DFT results

Compound	Symmetry	System	Functional	Remark	Calculated band gap E_g [eV]	observed
lithium azide	C2/m	-	DFT (PBEsol)	-	3.68	-
ferroelectric tin thiohypodiphosphate	-	geometry: r2SCAN	hybrid DFT (HSE06)	it relaxed far from the starting structure	2.82	-
lithium magnesium phosphate	Pnma	-	DFT (LDA)	-	5.80	-
lanthanum rhodate	Pnma	geometry: r2SCAN	hybrid DFT (HSE06)	-	2.13	band gap 1.6 eV (perovskite, approximate value)
cobalt carbonate	R-3c	-	r²SCAN0	-	5.90	-
YSAG (yttrium scandium aluminum garnet)	-	geometry: r2SCAN	hybrid DFT (HSE06)	-	6.10	band gap 6.0 eV (garnet, 298 K)
ZnCo2O4	Fd-3m	on the r2SCAN+U structure	mTASK	-	2.04	ZnCo2O4 (Fd-3m): band gap 1.3 eV (film, x-ray photoemission and absorption with optical spectroscopy)
perovskite yttrium orthoferrite	-	after r2SCAN+U structural relaxation	r²SCAN0	-	5.13	band gap 2.6 eV (n-type)
CsTmZnTe3	Cmcm	after r2SCAN+rVV10 structural relaxation	DD-RSH-CAM	4f levels left out	2.46	-
NaYbP2S6	P-1	-	revPBE	-	0.00	-
cubic silver phosphate	-	-	optB86b-vdW	-	0.16	-
Hg3AsS4Br	P6_3mc	-	rVV10	-	1.17	band gap 2.43 eV (optical absorption)